DFT results

compound & space group & case & theory & remark & result & expt. \\
\hline
ordered Sn0.125Si0.375Ge0.5 & Pmm2 & -1% biaxial strain in the (001) plane & DFT (PBE) & - & lowest optical phonon at the zone centre (negative if imaginary) 57.14 cm⁻¹ & - \\
Sn2BiTaO6 & Fm-3m & - & MACE-MPA-0 (machine-learned potential) & without LO-TO splitting & highest zone-center phonon frequency 798 cm-1 & - \\
siderite (FeCO3) & R-3c & - & DFT (LDA) & - & density of states within about 0.2 eV of the Fermi level 1.021 states/eV per atom; spin polarisation near the Fermi level -100 %; largest spin moment on one atom 3.556 μB & ordered moment = 5 μB (calcite type, for Fe, neutron diffraction) \\
rhombohedral CsGeBr3 & R3m & - & DFT (PBEsol) & - & mean electron effective mass 0.11 m_e & - \\
MgLiRbF4 & P4/mmm & - & DFT (r2SCAN) & - & mean electron effective mass 0.58 m_e & - \\
LuLa3O6 & Cm & - & DFT (LDA) & - & formation energy -3.79 eV/atom & - \\
ordered AlAs0.75Sb0.25 & Cm & +3% biaxial strain in the (010) plane & SevenNet-0+D3(BJ) (machine-learned potential) & - & energy relative to the unstrained cell 15.52 meV/atom; mean in-plane stress, positive in tension 3.374 GPa & - \\
In & I4/mmm & +1.5% biaxial strain in the (001) plane & DFT (PBE) & - & volume 27.8 Å³/atom & unstrained In (I4/mmm): volume = 25.49 Å³/atom (diffraction) \\
SnHfZn2O6 & R3 & +1% biaxial strain in the (0001) plane & DFT (PBE) & - & volume 12.0 Å³/atom & - \\
MgSiPAs & R3m & - & rev-vdW-DF2 & - & density of states within about 0.2 eV of the Fermi level 0.350 states/eV per atom; mean Fermi velocity 3.150 10⁵ m/s & - \\
TlMnBO3 & P63/mmc & - & PBE+U & - & formation energy -2.00 eV/atom & - \\
Cd3STe2 & Cm & +2.4% biaxial strain in the (001) plane & r2SCAN+rVV10 & - & hole mass (harmonic mean over directions) 0.226 m_e & - \\
AlInBN3 & P3m1 & - & hybrid DFT (HSE06) & - & calculated smallest direct gap 0.696 eV & - \\
Mg4Pd & Ccce & - & DFT (r2SCAN) & - & density of states within about 0.2 eV of the Fermi level 0.374 states/eV per atom & - \\
La3GeI5 & P-1 & - & PET-OMAD-S (machine-learned potential) & - & bulk modulus 14 GPa & - \\
ZnRu2Ni & P4/mmm & - & DFT (PBEsol) & - & lowest optical phonon at the zone centre (negative if imaginary) 127.4 cm⁻¹ & - \\
3R-InAgO2 & - & - & PBE+D3(BJ) & - & shear modulus (Hill average) 24.04 GPa; Young's modulus (Hill average) 67.27 GPa; elastic constant C11 156.7 GPa; elastic constant C12 63.65 GPa; elastic constant C13 77.43 GPa & - \\
VNbN2 & Pmm2 & - & DFT (r2SCAN) & - & bulk modulus 332 GPa & - \\
NbFeCaSrO6 & F-43m & - & DFT (r2SCAN) & - & net magnetic moment 0.19 μB/atom & - \\
GaAlNP & Pm & +2.25% shear strain between [010] and [100] & DFT (PBEsol) & - & mean distance to the nearest neighbour 2.038 Å; shortest distance from N to its first shell of neighbours 1.884 Å; longest distance from N to its first shell of neighbours 2.168 Å & - \\
PbHgSe2 & R-3m & - & LDA (VWN) & doubtful & density of states within about 0.2 eV of the Fermi level 0.198 states/eV per atom & - \\
Ru2TiHfO8 & P2/m & - & DFT (r2SCAN) & doubtful: the average over energy may be far from the value at the Fermi level itself, and can even change the other way & density of states within about 0.4 eV of the Fermi level 0.626 states/eV per atom & - \\
ordered AlAs0.5Sb0.5 & R3m & +1.5% biaxial strain in the (0001) plane, other dimensions held & DFT (LDA) & without LO-TO splitting & highest zone-center phonon frequency 351 cm-1 & - \\
benitoite-type TiBaSi3O9 & - & - & DFT (PBE) & - & hole mass (harmonic mean over directions) 2.232 m_e & - \\
Cd2ZnTe3 & Cmc21 & +1% biaxial strain in the (010) plane & PBE0@PBE & - & calculated band gap 2.21 eV & - \\
Fe3PdIr3 & R3 & - & PET-OMat-S (machine-learned potential) & - & formation energy 0.00 eV/atom & - \\
ZnMgRb2F6 & P4/mmm & - & PBE+U & - & calculated smallest direct gap 6.066 eV & - \\
BiSb3SeTe5 & Cm & -3% biaxial strain in the (001) plane & PBEsol+D3(BJ) & - & calculated band gap 0.21 eV & - \\
Mn5Si3 & P63/mcm & -1% uniaxial strain along [11-20] & DFT (LDA) & - & calculated band gap 0.00 eV & unstrained Mn5Si3 (P63/mcm): band gap = 0 eV (metallic, no gap) \\
MoWNb2Se8 & Pmm2 & - & DFT (PBE) & doubtful: it includes the strain energy of another functional's geometry & formation energy -0.71 eV/atom & - \\
Cu & Fm-3m & - & EAM (force field) & - & shear modulus (Hill average) 47.96 GPa; Young's modulus (Hill average) 128.9 GPa; elastic constant C11 170.0 GPa; elastic constant C12 121.8 GPa; elastic constant C44 75.81 GPa; Poisson's ratio (Hill average) 0.344 & shear modulus = 44.1 GPa (fcc, polycrystal, annealed bar), Young's modulus = 129.8 GPa (isotropic), C11 = 170 GPa (single crystal, 300 K, ultrasonic pulse-echo), C12 = 121.4 GPa (fcc), C44 = 75 GPa (from elastic measurements), Poisson's ratio = 0.34 (polycrystal, 295 K) \\
GeTiO3 & Amm2 & at 16 GPa & DFT (PBE) & - & volume 11.1 Å³/atom & - \\